Compound	Symmetry	System	Method	Remark	Result	observed
CuAlF<sub>4</sub>	Cmmm	at 2 GPa	DFT-HSE06	-	calculated band gap 2.9 eV	-
Na<sub>2</sub>Zn<sub>2</sub>CSe	P4mm	-1.5% uniaxial strain along [110]	DFT-PBEsol	doubtful	hole mass (harmonic mean over directions) 0.763 m_e	-
MgZn3O4	I-42m	-	rigid-ion Morse (force field)	-	volume 12 Å³ per atom	-
FePtSi<sub>4</sub>	R-3m	-	PET-OMat-S (machine-learned potential)	-	elastic constant C44 55.97 GPa	-
Sr4SeS3	Pm-3m	-	DFT-HSE06	-	calculated band gap 3.3 eV	-
CdB4Si	Pmmm	-	DFT-r2SCAN	-	volume 10 Å³ per atom	-
InGa<sub>3</sub>N<sub>2</sub>As<sub>2</sub>	Pm	+2.25% biaxial strain in the (001) plane	DFT-PBEsol	-	lattice constant a 6.207 Å; lattice constant b 3.660 Å; lattice constant c 6.291 Å; density 5.833 g/cm³; mean distance to the nearest neighbour 2.146 Å; shortest distance from Ga to its first shell of neighbours 1.988 Å	-
Sc12MnCoTe4	P-62m	+2.25% biaxial strain in the (0001) plane	DFT-PBEsol	-	lattice constant a 7.795 Å; lattice constant c 7.364 Å; density 4.986 g/cm³; mean distance to the nearest neighbour 2.823 Å; shortest distance from Co to its first shell of neighbours 2.578 Å; longest distance from Co to its first shell of neighbours 2.578 Å	-
Ba<sub>2</sub>FeNbO<sub>6</sub> (barium ferroniobate)	Amm2	spins alternating (100) planes	DFT-PBEsol	-	density of states within about 0.4 eV of the Fermi level 0.197 states/eV per atom; largest spin moment on one atom 3.568 μB	-
InAlPAs	R3m	-1% biaxial strain in the (10-10) plane	PET-MAD-S 1.6 (machine-learned potential)	-	volume 24 Å³ per atom	-
Al<sub>3</sub>As<sub>2</sub>Sb	I-4m2	-	DFT-PBEsol	without LO-TO splitting	top optical phonon 365 cm⁻¹	-
Ba<sub>2</sub>Mn<sub>3</sub>As<sub>2</sub>O<sub>2</sub>	I-4m2	-3% uniaxial strain along [110], other dimensions held	DFT-HSE06	-	largest spin moment on one atom 3.918 μB	-
In<sub>3</sub>PAs<sub>2</sub>	I-4m2	-1.5% biaxial strain in the (001) plane	SevenNet-l3i5 (machine-learned potential)	-	energy relative to the unstrained cell 3.052 meV/atom; mean in-plane stress, positive in tension -1.153 GPa	-
B1 gallium mononitride	-	-	DFT (LDA)	-	volume 9 Å³ per atom	GaN (P63mc): volume 11.52 Å³/atom (diffraction)
alpha-Ga<sub>4</sub>GeO<sub>8</sub>	-	-	DFT-r2SCAN	-	volume 11 Å³ per atom	volume 10.84 Å³/atom (diffraction)
ordered Ge<sub>0.125</sub>Si<sub>0.875</sub>	R3m	-4.5% biaxial strain in the (0001) plane, other dimensions held	DFT (LDA)	doubtful	energy relative to the unstrained cell 66.17 meV/atom	-
NbWCN	Pmm2	-1.5% biaxial strain in the (010) plane	DFT (LDA)	-	density of states within about 0.2 eV of the Fermi level 0.118 states/eV per atom	-
B<sub>2</sub>NP	P-4m2	-	DFT-r2SCAN	-	mean electron mass 0.31 electron masses	-
c-boron nitride	-	-	DFT-HSE06	-	calculated smallest direct gap 10.53 eV	BN (hexagonal (h-BN), P63/mmc): smallest direct gap 6.45 eV (film, doped, 300 K, photocurrent excitation spectroscopy)
Ga<sub>2</sub>Al<sub>2</sub>SbAs<sub>3</sub>	Fmm2	at 1 GPa	PET-MAD-S 1.6 (machine-learned potential)	-	volume 24 Å³ per atom	-
AlCu	P-6m2	+2% uniaxial strain along [1-100]	DFT-PBEsol	-	density of states within about 0.2 eV of the Fermi level 0.246 states/eV per atom; mean Fermi velocity 8.469 10⁵ m/s; energy relative to the unstrained cell 2.131 meV/atom; uniaxial stress, positive in tension 2.117 GPa	-
CuCoTiO4	Imma	-1% biaxial strain in the (001) plane	DFT-PBEsol	-	lattice constant a 5.742 Å; lattice constant b 5.856 Å; lattice constant c 8.145 Å; density 5.683 g/cm³; mean distance to the nearest neighbour 1.937 Å; shortest distance from Ti to its first shell of neighbours 1.971 Å	-
ordered In<sub>0.6</sub>Ga<sub>0.4</sub>P	I-4m2	-	HSE03	-	calculated smallest direct gap 1.376 eV	-
SnGe<sub>4</sub>Si	C2	-	PET-OMAD-S (machine-learned potential)	-	lowest optical phonon at the zone centre (negative if imaginary) 28.23 cm⁻¹	-
ordered Ga<sub>0.75</sub>Al<sub>0.25</sub>N	Pm	at 4 GPa	DFT-PBEsol	-	hole mass (harmonic mean over directions) 0.586 m_e	-
ReVS2Se2	P-6m2	-	optB88-vdW	doubtful: it includes the strain energy of another functional's geometry	energy of formation -0.6 eV per atom	-
FeCo2Sn3	Cmmm	-	DFT-PBE	doubtful	lowest optical phonon at the zone centre (negative if imaginary) 68.64 cm⁻¹	-
WS<sub>2</sub> (tungsten(IV) sulfide)	P6<sub>3</sub>/mmc	+1.2% biaxial strain in the (0001) plane	DFT (LDA)	-	volume 17 Å³ per atom	unstrained WS2 (P63/mmc): volume 17.68 Å³/atom (diffraction)
TaCl2I2	Immm	-	r2SCAN+D3(BJ)	-	lattice constant a 7.510 Å; lattice constant b 8.203 Å; lattice constant c 9.845 Å; density 5.538 g/cm³; mean distance to the nearest neighbour 2.522 Å; shortest distance from I to its first shell of neighbours 2.753 Å	a = 7.485 Å (single crystal, 295 K, single-crystal X-ray diffraction, on the paper's own axes)
tetragonal tungsten monoboride	-	-2% biaxial strain in the (001) plane	DFT (LDA)	-	lattice constant a 3.039 Å; lattice constant c 17.09 Å; density 16.39 g/cm³; mean distance to the nearest neighbour 2.052 Å; shortest distance from B to its first shell of neighbours 1.842 Å; longest distance from B to its first shell of neighbours 1.842 Å	unstrained WB (tetragonal, I41/amd): density 15730 kg/m³; unstrained WB (α-MoB type, tetragonal, I41/amd): a = 3.115, c = 16.92 Å
Mg4TeSe3	R3m	-3% biaxial strain in the (0001) plane, other dimensions held	DFT-PBE	-	mean distance to the nearest neighbour 2.576 Å; shortest distance from Se to its first shell of neighbours 2.555 Å; longest distance from Se to its first shell of neighbours 2.568 Å	-
HfWTi<sub>2</sub>Si<sub>4</sub>	Pm	-	PET-OMAD-S (machine-learned potential)	-	bulk modulus 165 GPa	-